Computed values

formula	symmetry	case	observed	method	remark	result
theta-CuAl2	-	-1.2% biaxial strain in the (100) plane	unstrained CuAl2 (I4/mcm): volume 14.96 Å³/atom (diffraction)	hybrid DFT (HSE06)	-	V/N 14.5 Å^3/atom
SnO2	Fd-3m, #227	-	SnO2 (P42/mnm): volume 11.91 Å³/atom (diffraction)	DFT (r2SCAN)	-	V/N 14.9 Å^3/atom
ZrBaO3	I4/mcm, #140	-	ZrBaO3 (Pm-3m): volume 14.73 Å³/atom (diffraction)	optPBE-vdW	-	V/N 15.2 Å^3/atom
Ru5AgCo4	P4/mmm, #123	-1% uniaxial strain along [100]	-	DFT (r2SCAN)	-	DOS near EF (about ±0.2 eV) 1.157 states/eV per atom; DOS spin polarization near EF -6.23 %; largest single-site spin moment (m_max) 1.425 μB
MgBa2B2O6	R-3m, #166	-	-	hybrid DFT (HSE06)	doubtful: it includes the strain energy of another functional's geometry	formation energy -2.91 eV/atom
face-centered cubic Ag	-	+0.75% biaxial strain in the (111) plane	-	LAK	doubtful: the k-mesh, or the interpolation on it, may be too coarse	strain energy 2.086 meV/atom; avg. in-plane stress (+ = tension) 0.980 GPa
ordered Mg0.25Cd0.25Hg0.5S	Pmm2, #25	-	-	B3LYP	-	calculated band-gap energy 1.94 eV
PuRu2	Fd-3m	-	density 14.06 g/cm³ (Cu2Mg type, Pu-rich, X-ray density), a = 7.476 Å (X-ray diffraction)	DFT (PBEsol)	-	density 14.66 g/cm^3; ⟨dNN⟩ 2.765 Å; cell parameter a 7.395 Å; mean distance d_avg of the 6 nearest atoms from the Ru site 2.615 Å
SiSeS	Pbcm, #57	Pbcm order with 33% unlike pairs	-	DSH	-	calculated band-gap energy 4.36 eV
Al4Ga3Ba2Ge	P-4m2, #115	+3% biaxial strain in the (001) plane	-	HSE03	-	V/N 23.8 Å^3/atom
ordered Mg0.2Cd0.4Hg0.4Te	I-4m2, #119	+2% uniaxial strain along [001]	-	hybrid DFT (HSE06)	-	calculated direct band gap 0.960 eV; strain energy 1.155 meV/atom; applied uniaxial stress (σ > 0 for tension) 0.526 GPa
AgBC4N4	P-43m, #215	-	-	r2SCAN+D4	-	optical transition energy (median) 8.194 eV
BiPd6Pb	P4/mmm, #123	-	-	BEEF-vdW	-	formation energy -0.27 eV/atom
Ti2HfSe6	C2/m, #12	-	-	r2SCAN-L	doubtful: it includes the strain energy of another functional's geometry	formation energy -1.31 eV/atom
MgZn5S6	P3m1	-	-	DFT (PBEsol)	-	calculated band-gap energy 2.16 eV
BiNaSTe	R3m, #160	-	-	SevenNet-0 (machine-learned potential)	-	bulk elastic modulus 28 GPa
GaAlNAs	Pmm2, #25	Pmm2 order with 67% unlike pairs	-	DFT-LDA	-	DOS near EF (about ±0.4 eV) 0.147 states/eV per atom
YPo	Fm-3m	-	volume 30.53 Å³/atom (diffraction)	SOGGA11	-	V/N 31.7 Å^3/atom
Cd3SeTe2	Immm, #71	-	-	DFT (PBEsol)	-	V/N 25.5 Å^3/atom
NbNi8	I4/mmm	-	-	DFT (PBEsol)	-	magnetization M 0.07 μ_B/atom
Pt3Ta2	Immm, #71	-	-	PET-MAD-S 1.6 (machine-learned potential)	-	modulus of rigidity (Hill average) 96.60 GPa; VRH-averaged elastic modulus E 253.4 GPa; Poisson's ratio (Hill) 0.311; polycrystalline longitudinal elastic wave velocity vl 4.234 km s⁻¹; polycrystalline transverse sound velocity 2.216 km s⁻¹; Debye temperature ΘD from the average sound velocity 292.9 K
Al2TaHf3C2	P-3m1, #164	P-3m1 order with 0% unlike pairs	-	v2-sregTM	-	DOS near EF (about ±0.4 eV) 0.323 states/eV per atom
ZnTe	Pnma, #62	-	ZnTe (sphalerite, F-43m): band gap 2.2 eV	HSE06+D3(BJ)	-	calculated direct band gap 2.332 eV
Ir2Sn2SeS	Pc	+2.4% biaxial strain in the (010) plane	-	DFT (PBEsol)	-	V/N 20.0 Å^3/atom
CaO2	I41/amd	-	-	HSE12	doubtful	calculated direct band gap 1.414 eV
NiFe2W	P4/mmm, #123	+0.8% biaxial strain in the (001) plane	-	PBEsol+SOC	-	magnetization M 0.41 μ_B/atom
HgCs	Pm-3m, #221	-	-	optB88-vdW	-	V/N 47.0 Å^3/atom
AlNi3Si2	P4/mmm, #123	at 2.5 GPa	-	DFT (PBEsol)	-	R(589 nm) 56.19 %; optical constant n at 589 nm 2.701; 589 nm extinction coefficient 3.312; optical constant n at 193 nm 2.227; 193 nm extinction coefficient 3.272
WVS4	Cmm2	on the lattice of WMoS4	-	rev-vdW-DF2	-	DOS near EF (about ±0.2 eV) 0.516 states/eV per atom
GaInHf6N	F-43m, #216	-	-	DFT (r2SCAN)	-	cell parameter a 8.779 Å; density 12.46 g/cm^3; ⟨dNN⟩ 2.432 Å
Bi2AcLi3	P-3m1, #164	-	-	hybrid DFT (HSE06)	-	electron effective mass 0.26 m0
CoKCs2C6N6	Fm-3m, #225	-	-	PET-OMat-S (machine-learned potential)	without LO-TO splitting	top zone-centre optical mode 2198 cm-1